First-principles data

## Ag2VPO6 (C2/m)
v2-sregTM results
theoretical band-gap energy: 1.84 eV

## Ta2AuMg (P4/mmm), on the lattice of Ta2AuAl
WC results
theoretical band-gap energy: 0.00 eV

## SeP2O6F2 (P-3)
HSE06+D3 results
theoretical band-gap energy: 5.13 eV

## In5P2As2Sb (Cm), +1.6% [100] uniaxial strain, lateral dimensions fixed
HISS+SOC results
theoretical band-gap energy: 0.66 eV

## In4AlGaP2As4 (Cm), (001) in-plane biaxial strain of +1.5%, no out-of-plane cell relaxation
hybrid DFT (HSE06) results
theoretical band-gap energy: 0.72 eV

## Ta3Mn3Ir3Al2Tl (Imm2)
HISS results
theoretical band-gap energy: 1.36 eV

## MgGeN2 (R-3m)
DFT (r2SCAN) results
theoretical band-gap energy: 3.03 eV
expt.: MgGeN2 (Pna21): band gap 4.28 eV (film, optical transmittance)

## Cu3SbS4 (P-43m), +2.4% uniaxial strain along [111]
v2-sregTM results
theoretical band-gap energy: 0.00 eV
expt.: unstrained Cu3SbS4 (famatinite, I-42m): band gap 0.74 eV (298 K)

## NbIr2Cu (I4/mmm)
DFT-PBEsol results
theoretical band-gap energy: 0.00 eV

## anti-CdCl2-type Y2C, biaxial ε_∥ = +0.8%, (0001) plane
BEEF-vdW results
theoretical band-gap energy: 0.00 eV
expt.: unstrained Y2C (R-3m): band gap 0 eV (metallic, no gap)

## PtAu3 (C2/m), -2.4% biaxial strain in the (001) plane
SG4 results
theoretical band-gap energy: 0.00 eV

## orthorhombic FeB4
PBEsol+DMFT results
theoretical band-gap energy: 0.00 eV
expt.: band gap 0 eV (a metal, no gap)